Calculated properties

| Compound | Symmetry | Case | Functional | Remark | Result | lab value |
|---|---|---|---|---|---|---|
| Si<sub>2</sub>GeSn(11-20) | P3m1, trigonal | 4.1 Å film, hydrogen-capped | DFT-r2SCAN | - | valence band maximum below the vacuum level 5.59 eV | - |
| Al<sub>2</sub>Se<sub>3</sub>(010) | Cc, monoclinic | 6.7 Å film | DFT-r2SCAN | - | surface formation energy 0.12 J/m^2 | - |
| OsRu<sub>3</sub>GeSn<sub>3</sub> | P1, triclinic | - | MACE-MPA-0 (machine-learned potential) | - | Hill shear modulus 74.47 GPa; Hill Young's modulus E<sub>H</sub> 192.2 GPa; max. Γ phonon freq. (computed cell) 222.5 cm-1; mixing energy relative to Ru<sub>4</sub>GeSn<sub>3</sub> and Os<sub>4</sub>GeSn<sub>3</sub> in the R3 structure 0.518 meV/atom; Poisson's ratio (Voigt–Reuss–Hill average) 0.290; polycrystalline longitudinal sound velocity 4.688 km/s | - |
| thenardite (Na<sub>2</sub>SO<sub>4</sub>) | Fddd, orthorhombic | (001) slab, 15.4 Å film | HSE06@PBE | - | theoretical VBM–CBM gap 6.66 eV | - |
| InTe | P-6m2, hexagonal | 2D form, 1 layer | PBE+D3 | - | valence band maximum below the vacuum level 5.47 eV | - |
| orthorhombic MgGeN2 | Pna21 | (010) surface, 13.3 Å film | DFT-PBE | - | theoretical VBM–CBM gap 2.24 eV | MgGeN2 (Pna21): band gap 4.28 eV (film, optical transmittance) |
| In2GaAlP4 | P3m1 | Zn substituting for Al, 1 in 4 | DFT-PBEsol | - | lattice parameter along the a axis 3.976 Å; c 13.22 Å; ⟨d⟩ from the doped site to its 4 NNs 2.376 Å; volume change per atom -0.516 % | - |
| Na3BiO4 | Cmmm | under -0.8% of biaxial strain in the (001) plane (on the ordered crystal's own axes) | DFT (LDA) | - | theoretical largest spacing between adjacent energy levels near the Fermi level 1.419 eV; theoretical gap between the highest occupied and lowest unoccupied levels 0.717 eV | unstrained Na3BiO4 (monoclinic, P2/c): band gap 2.61 eV (powder) |
| PdNiSi2 | Pmn21 | (100) surface, 10.2 Å film | DFT-PBE | - | mean density of states in a window of roughly ±0.2 eV centred on E<sub>F</sub> 0.394 states/eV per atom | - |
| zinc-blende GaN(110) | F-43m, cubic | 8.0 Å film | DFT-PBEsol | doubtful: it includes the strain energy of another functional's geometry | surface formation energy 1.97 J/m^2 | - |
| Ta<sub>6</sub>CN<sub>2</sub> | P-31m, trigonal | neutral antisite C on the N sublattice, 27-atom cell | DFT-PBEsol | - | mean density of states in a window of roughly ±0.4 eV centred on E<sub>F</sub> 0.328 states/eV per atom | - |
| AuCuSb<sub>2</sub> | - | (10-10)-oriented film, about 11 Å thick, with Ag for the outermost Sb | PBE+D3 | - | WF 4.47 eV | - |